LDA gives BaMgF4 (Cmcm) a theoretical band gap of 6.75 eV. As measured, BaMgF4 (Cmc21) has an optical gap of 9.5 eV (absorption onset from transmission and excitation spectra).

MACE-MPA-0 (machine-learned potential) predicts that ZnRuPd6 (#123) has an elastic constant C44 of 88.59 GPa, a Poisson's ratio (Hill average) of 0.326, a longitudinal speed of sound in a polycrystal of 4.722 km/s, a transverse speed of sound in a polycrystal of 2.401 km/s and an elastic Debye temperature of 324.5 K.

OFR2 gives Sc4SbTe4 (#12) (uniaxial [001] strain of +2%) a theoretical band gap of 0.00 eV.

r²SCAN+rVV10 predicts that CdI2-type SiS2 (remark: doubtful: it includes the strain energy of another functional's geometry) has a formation energy of -0.71 eV per atom. Measurements on SiS2 (Ibam) find a formation enthalpy of -250.6 kJ/mol, or -0.8658 eV/atom (298 K).

SevenNet-l3i5+D3(BJ) (machine-learned potential) gives Nb3TeBr7 (#156) a bulk modulus of 25 GPa.

r²SCAN predicts that VCrAs2 (Pmc21) has a density of states within about 0.2 eV of the Fermi level of 0.754 states/eV per atom, a shear modulus (Hill average) of 96.91 GPa, a Young's modulus (Hill average) of 240.9 GPa, a Poisson's ratio (Hill average) of 0.243, a longitudinal speed of sound in a polycrystal of 6.286 km/s and a transverse speed of sound in a polycrystal of 3.662 km/s.

EAM (force field) predicts that Fe (#225) (under uniaxial strain of +1.5% in the [111] direction, other dimensions fixed) has an energy relative to the unstrained cell of 0.370 meV/atom and a uniaxial stress, positive in tension of 0.626 GPa.

rMS-RPBEl predicts that Mg2SiO4 (#164) ((0001) in-plane biaxial strain of -0.8%) has a volume of 10.7 Å³ per atom. Measurements on unstrained Mg2SiO4 (Pnma) find a volume of 10.36 Å³/atom (295 K, diffraction).